Simulation summary

crystal; space group; system; functional; result; experiment
Bi₂Sb₂S₃Se₃; R3m; -; PBE+D3(BJ); hole mass (harmonic mean over directions) 0.368 m_e; -
Fe3GaBi; R-3m; +0.8% biaxial strain in the (0001) plane; PBE; "density of states within about 0.2 eV of the Fermi level 0.610 states/eV per atom; spin polarisation near the Fermi level -2.60 %; largest spin moment on one atom 2.241 μB; energy relative to the unstrained cell 1.005 meV/atom; mean in-plane stress, positive in tension 1.435 GPa"; -
W₂SSe₃; P3m1; -; SevenNet-l3i5+D3(BJ) (machine-learned potential); volume 19.3 Å³/atom; -
Pr₂Mn₃Sb₄S₁₂; Cm; -; PBE; volume 22.4 Å³/atom; Pr2Mn3Sb4S12 (C2/m): volume = 22.34 Å³/atom (293 K, diffraction)
rubidium potassium manganese fluoride RbK₂Mn₃F₉; P6₃/mmc; -; PBE+U; magnetic moment 0.00 μB/atom; -
cobalt gold antimonide CoAuSb₄; C2/m; with the lattice vectors of CoAuBi₄; LDA; density of states within about 0.2 eV of the Fermi level 0.640 states/eV per atom; -
Pr-Fe-Sn compound PrFe₆Sn₆; Cmcm; -; PBE; formation energy -0.09 eV/atom; -
SnSi4C5; Cm; +1% uniaxial strain along [010]; r2SCAN; "energy relative to the unstrained cell 1.590 meV/atom; uniaxial stress, positive in tension 4.271 GPa"; -
Mg3ZnO4; Pm-3m; +1.2% shear strain between [001] and [110]; GW (G₀W₀@PBE); theoretical smallest direct gap 5.112 eV; -
HfGeSi₂O₈; P3m1; -; LDA; volume 20.6 Å³/atom; -
Ni₄GeSi₃; Pm; -; PBEsol; formation energy -0.53 eV/atom; -
Co3IrSi8; Cmmm; at 4 GPa; r2SCAN; density of states within about 0.4 eV of the Fermi level 0.304 states/eV per atom; -
molybdenum tungsten sulfide MoWS₄; P3̄m1; -; PBE+D3(BJ); "lattice constant a 3.151 Å; lattice constant c 24.20 Å; density 6.513 g/cm³; mean distance to the nearest neighbour 2.403 Å"; -
copper cobalt chromium oxide CuCo₂CrO₄; C2/m; -; PET-OMat-S (machine-learned potential); bulk modulus 156 GPa; -
NaH2N; I-4; at 2 GPa; HSE06@PBE; theoretical band gap 3.63 eV; -
barium zirconium tin oxide Ba₂ZrSnO₆; P4/mmm; -; rSCAN; theoretical smallest direct gap 3.280 eV; BaZr0.5Sn0.5O3 (alloy, Pm-3m): band gap = 4.2 eV (UV-vis diffuse reflectance at room temperature)
Ge₂Zn₃As₂O₂; I4/mmm; -; PBEsol; density of states within about 0.2 eV of the Fermi level 0.073 states/eV per atom; -
wurtzite BP; P63mc; +0.5% biaxial strain in the (0001) plane; LDA; volume 11.4 Å³/atom; unstrained BP (F-43m): volume = 11.68 Å³/atom (diffraction)
titanium vanadium oxide Ti₃VO₈; P4̄m2; at p = 2.5 GPa; PBE; volume 11.3 Å³/atom; -
barium titanium tin oxide Ba₂TiSnO₆; Pmm2; biaxially strained by -0.5% in the (010) plane; PET-OMat-S (machine-learned potential); "energy relative to the unstrained cell 0.512 meV/atom; mean in-plane stress, positive in tension -1.164 GPa"; -
BaSrTi₂O₆ (BST50); Fm3̄m; -; PBE; "lattice constant a 7.978 Å; density 5.449 g/cm³; mean distance to the nearest neighbour 2.160 Å"; -
Sr-Y compound SrY; Cmmm; -; PBEsol; "density 3.842 g/cm³; mean distance to the nearest neighbour 3.633 Å; lattice constant a 4.075 Å; lattice constant b 6.017 Å; lattice constant c 6.223 Å; mean distance from the Y site to its 8 nearest neighbours 3.676 Å"; -
gallium aluminum nitride GaAlN₂; P3m1; -; r2SCAN; theoretical smallest direct gap 3.385 eV; -
Ni3Pd; P-6m2; -; PBE; magnetic moment 0.59 μB/atom; Ni0.75Pd0.25 (alloy, Fm-3m): saturation moment per atom = 0.59 μB